At the PBE+D3(BJ) level, lanthanum lutetium oxide (space group P3m1, No. 156) (+0.8% [0001] uniaxial strain) shows an atomic volume of 14.7 Å³/atom.
According to DFT (LDA), NaBiTi2O6 (space group P4mm) (+1% biaxial strain in the (001) plane) has an atomic volume of 11.7 Å³/atom.
At the GLLB-SC level, CsGeI<sub>2</sub>Br (space group Pmmm, No. 47) (+1% [100] uniaxial strain) shows an effective mass of electrons of 0.25 mₑ.
According to DFT-r2SCAN, LaSc<sub>2</sub>N<sub>3</sub> (space group P-3m1, No. 164) has a theoretical E<sub>g</sub> of 0.21 eV.
At the DFT-PBEsol level, Sn<sub>3</sub>SiC<sub>4</sub> (space group P-43m, No. 215) shows an effective mass of electrons of 0.58 mₑ.
According to MACE-MPA-0 (machine-learned potential), Sr<sub>2</sub>HfZrO<sub>6</sub> (space group Pmm2, No. 25) has a bulk elastic modulus of 142 GPa.
At the DFT-PBE level, titanium aluminium carbide 312 MAX phase shows a density of states N(E) averaged over approximately E<sub>F</sub> ± 0.4 eV of 0.315 states/eV per atom.
At the DFT-PBE level, Sn5Si9 (space group R3m) (remark: doubtful: it includes the strain energy of another functional's geometry) shows a formation energy of 0.18 eV atom⁻¹.
According to PET-OMat-S (machine-learned potential), BN (space group F-43m) (remark: doubtful: it includes the strain energy of another functional's geometry) has an energy relative to the P63/mmc phase of 35.50 meV per atom.
According to DFT-PBE, stannite copper zinc tin sulphide (+0.5% [001] uniaxial strain) has an average strain perpendicular to the loading direction of -0.187 %.
At the PW91 level, Pb2ZrNbO6 (space group I4mm) (remark: doubtful: it includes the strain energy of another functional's geometry) shows a formation energy of -2.29 eV atom⁻¹.
At the DFT-PBE level, CoNiGeSi (space group Pm, No. 6) shows an atomic volume of 12.8 Å³/atom.
At the DFT-r2SCAN level, NiGeC (space group F-43m, No. 216) (using the NiSiC cell parameters) shows a density of states N(E) averaged over approximately E<sub>F</sub> ± 0.2 eV of 0.307 states/eV per atom, a mean Fermi velocity ⟨v<sub>F</sub>⟩ of 5.548 10⁵ m/s and a largest single-site spin moment (m<sub>max</sub>) of 0.000 Bohr magnetons.
According to DFT-r2SCAN, FeZnMn<sub>4</sub>O<sub>8</sub> (space group F-43m, No. 216) has a total magnetic moment per atom of 0.86 Bohr magnetons per atom.
According to DFT-PBE, orthorhombic perovskite barium titanium oxide (at 4 GPa) has an atomic volume of 13.0 Å³/atom. In experiments on BaTiO3 (Amm2) at ambient pressure, the volume is 12.85 Å³/atom (diffraction).
According to Tersoff (force field), β-tridymite silicon(IV) oxide (space group P6<sub>3</sub>/mmc, No. 194) (-1% [1-100] uniaxial strain) has an atomic volume of 18.2 Å³/atom. In the lab, unstrained SiO2 (P63/mmc) shows a volume of 15.23 Å³/atom (diffraction).
At the MACE-MPA-0+D3(BJ) (machine-learned potential) level, Mo2S3Se (space group P3m1) (-3% uniaxial strain along [1-100]) (remark: without LO-TO splitting) shows a highest Γ-point phonon frequency of 487 cm^-1.
According to LDA (VWN), Mn<sub>2</sub>OS (space group R-3m, No. 166) (ferromagnetic) has a theoretical E<sub>g</sub> of 0.00 eV.
At the DFT-r2SCAN level, YScTaNbO<sub>8</sub> (space group P2, No. 3) (-2.4% [001] uniaxial strain) shows an atomic volume of 12.1 Å³/atom.
At the DFT (LDA) level, FeCo<sub>2</sub>Ni (space group P4/mmm, No. 123) (-1% [100] uniaxial strain) shows an atomic volume of 10.1 Å³/atom.
At the B3PW91 level, InGa<sub>3</sub>As<sub>4</sub> (space group Amm2, No. 38) (biaxial ε<sub>∥</sub> = +3%, (001) plane) shows a theoretical smallest valence-to-conduction band gap at the same k-point of 0.668 eV. In experiments on In0.25Ga0.75As (alloy, F-43m), the band gap is 1.18 eV (film, strained on GaAs, optical measurement).
According to PET-OMat-S (machine-learned potential), InGaSb2 (space group P3m1) has a shear modulus (VRH average) of 20.95 GPa, a VRH-averaged elastic modulus E of 53.35 GPa, a C11 of 68.37 GPa, a C12 of 27.77 GPa, a C13 of 19.34 GPa and a C33 of 83.22 GPa.
According to DFT-PBE, Au (space group Fm-3m) has a density of states N(E) averaged over approximately E<sub>F</sub> ± 0.2 eV of 0.292 states/eV per atom, a mean Fermi velocity ⟨v<sub>F</sub>⟩ of 13.27 10⁵ m/s, a shear modulus (VRH average) of 18.49 GPa, a VRH-averaged elastic modulus E of 53.13 GPa, a C11 of 154.8 GPa and a C12 of 133.1 GPa. As measured, it has a shear modulus of 28 GPa (fcc, polycrystal), a Young's modulus of 80 GPa (fcc, 293 K), a C11 of 186 GPa (single crystal, 298 K, adiabatic) and a C12 of 161 GPa (single crystal, 298 K).
According to PET-OMat-S+D3(BJ) (machine-learned potential), TaNbP<sub>2</sub> (space group Pc, No. 7) (biaxial ε<sub>∥</sub> = +2%, (001) plane) has an atomic volume of 15.9 Å³/atom.
According to DFT-PBEsol, SrCaTa<sub>2</sub>O<sub>6</sub> (space group I-42m, No. 121) has a formation energy of -2.95 eV atom⁻¹.
According to DFT-PBEsol, Sr<sub>2</sub>ZnTeO<sub>6</sub> (space group C2/m, No. 12) has an effective mass of electrons of 0.38 mₑ.
According to DFT-r2SCAN, YAl<sub>4</sub>BN<sub>6</sub> (space group P3m1, No. 156) has a theoretical E<sub>g</sub> of 2.40 eV.
According to DFT-r2SCAN, SnSi<sub>2</sub>Ge<sub>3</sub> (space group P3m1, No. 156) (biaxial ε<sub>∥</sub> = -0.5%, (0001) plane) has a strain energy per atom of 0.717 meV per atom and a mean in-plane stress (negative in compression) of -0.861 GPa.
According to r²SCAN+rVV10, RhP<sub>4</sub> (space group Immm, No. 71) (using the CoP<sub>4</sub> cell parameters) has a density of states N(E) averaged over approximately E<sub>F</sub> ± 0.2 eV of 0.284 states/eV per atom.
According to DFT-r2SCAN, cubic perovskite caesium magnesium fluoride has a unit-cell parameter a of 4.194 Å, a theoretical density of 4.823 g/cm^3 and an average nearest-neighbor distance of 2.271 Å.
At the DFT (LDA) level, GaAlN<sub>2</sub> (space group P3m1, No. 156) shows a theoretical smallest valence-to-conduction band gap at the same k-point of 2.703 eV.
At the DFT-PBEsol level, Na<sub>2</sub>CdSiO<sub>4</sub> (space group C222<sub>1</sub>, No. 20) shows an effective mass of electrons of 0.43 mₑ.